cubic Bi4Pd3Ce3 (I-43d) was studied in DFT (PBE), where its formation energy per atom equals -0.79 eV/atom.
Within HSE06 hybrid DFT, CoF3 (Ibam) is found to have a theoretical bandgap energy of 4.10 eV.
orthorhombic PdCuBa2O4 (Pmmm) was studied in r2SCAN linear response, where its paramagnetic Curie temperature θp from linear-response theory equals -197 K.
V3Os3Be2 (R32) was studied in r2SCAN meta-GGA, where its theoretical density equals 12.53 g/cm3, its atomization energy per atom equals 6.07 eV/atom and its DOS at the Fermi level equals 0.43 per eV per atom.
Within r2SCAN+rVV10, Ti2N2IBr (P2/c) is found to have a cell volume per atom of 19.8 Å3/atom.
NiAuF6 (R-3) was studied in r2SCAN+U, where its net magnetization equals 0.12 μB/atom.
hexagonal Ni3Fe2Ca (P6/mmm) was studied in r2SCAN meta-GGA, where its theoretical bandgap energy equals 0.00 eV.
When MnTe (NiAs type, P63/mmc) is measured, the ordered moment is 5 μB (for Mn). MnTe (F-43m) was studied in r2SCAN+rVV10, where its maximum local magnetic moment equals 4.34 μB, its magnetisation μ0M equals 0.00 T and its energy by which FM order is favored over the best competing order equals -110 meV per magnetic atom.
Experiment gives AlLiK2H6 (R-3m) a density of 1.571 g/cm³. trigonal AlLiK2H6 (P-3m1) was studied in r2SCAN meta-GGA, where its theoretical density equals 1.48 g/cm3, its energy relative to competing phases equals 14 meV atom⁻¹ and its atomization energy per atom equals 2.44 eV/atom.
Within HSE06 hybrid DFT, hexagonal rubidium hexafluorogermanate (P63mc) is found to have a theoretical bandgap energy of 8.73 eV.
Within r2SCAN meta-GGA, tetragonal La4SbTe7 (P-4m2) is found to have a formation energy per atom of -1.59 eV/atom.
Within HSE06 hybrid DFT, tetragonal AgKTe (P4/nmm) is found to have a theoretical smallest direct band-gap energy Eg,dir of 1.62 eV.
Within DFT (PBE), Ta3Ir5 (Cmmm) is found to have a net magnetization of 0.00 μB/atom.
In experiments on ScFe4Al8 (I4/mmm), the ordered moment is 1.19 μB (single crystal, for Fe, 8 K, single-crystal neutron diffraction). Within DFT (PBE), ScFe4Al8 (I4/mmm) is found to have a maximum local magnetic moment of 1.38 μB, a magnetisation μ0M of 0.00 T, an abs(P(EF)) of 0.0 % and an energy by which FM order is favored over the best competing order of 0.0 meV per magnetic atom.
Within r2SCAN+U, K2MnV2O7 (C2/m) (remark: the magnetic order is undecided) is found to have a net magnetization of 0.42 μB/atom.
triclinic MgSeO3·H2O (P1) was studied in r2SCAN+U, where its formation energy per atom equals -1.59 eV/atom.
orthorhombic SiO5S (I212121) was studied in HSE06 hybrid DFT, where its net magnetization equals 0.00 μB/atom.
Within HSE06 hybrid DFT, AgTaS2 (P63mc) is found to have a theoretical smallest direct band-gap energy Eg,dir of 1.00 eV.
Within r2SCAN+rVV10, orthorhombic Ta2NiSe2S3 (Cmc21) is found to have a formation energy per atom of -0.97 eV/atom.
Within rev-vdW-DF2, orthorhombic PmSI (Pmmn) (remark: 4f moments left out) is found to have a net magnetization of 0.00 μB/atom.
Within r2SCAN meta-GGA, β-quartz-type beryllium fluoride is found to have a net magnetization of 0.00 μB/atom.
Within r2SCAN meta-GGA, BaNb3O6 (P4/mmm) is found to have a formation energy per atom of -2.83 eV/atom.
Within HSE06 hybrid DFT, rhombohedral palladium tetrafluoride (PdF4) (R-3) is found to have a theoretical smallest direct band-gap energy Eg,dir of 1.17 eV.
Within DFT (PBE), rhombohedral Al6AuDy2Si4 (R-3m) is found to have a theoretical density of 5.15 g/cm3, an energy relative to competing phases of 7 meV atom⁻¹ and a DOS at the Fermi level of 0.24 per eV per atom.
Sr2LuTaO6 (P21/c) was studied in G0W0 with spin-orbit coupling, where its theoretical bandgap energy equals 5.78 eV.
tetragonal Co3Fe (P4/mmm) was studied in r2SCAN meta-GGA, where its theoretical density equals 8.63 g/cm3, its energy relative to competing phases equals 1 meV atom⁻¹, its atomization energy per atom equals 4.82 eV/atom and its DOS at the Fermi level equals 0.62 per eV per atom.
Within r2SCAN+rVV10, tetragonal LiCs2SbF6 (P4/nmm) is found to have a theoretical density of 4.74 g/cm3, an energy relative to competing phases of 67 meV atom⁻¹ and an atomization energy per atom of 4.01 eV/atom.
Within PBEsol+DMFT at 600 K, paramagnetic, orthorhombic CuNa2O2 (Immm) (double counting: following, kelvin: 600) is found to have a maximum persistent local moment μ_loc (one Cartesian component, paramagnetic DMFT) of 0.8 μB and a highest DMFT-calculated instantaneous local moment along the quantization axis of 0.94 μB.
Within r2SCAN+rVV10, monoclinic CoBa2Se4 (P2/m) is found to have a cell volume per atom of 31.9 Å3/atom.
Within r2SCAN linear response, mean field, cubic perovskite TlMnCl3 (Pm-3m) is found to have a Néel temperature in the mean-field approximation (linear response) of 227 K.
monoclinic LaLi3I6 (C2) was studied in r2SCAN+rVV10, where its theoretical density equals 4.45 g/cm3, its energy relative to competing phases equals 34 meV atom⁻¹ and its atomization energy per atom equals 3.28 eV/atom.
Within optB86b-vdW, triclinic RuBr2Cl6 (P-1) is found to have a maximum local magnetic moment of 1.10 μB, a magnetisation μ0M of 0.00 T and an energy by which FM order is favored over the best competing order of -6 meV per magnetic atom.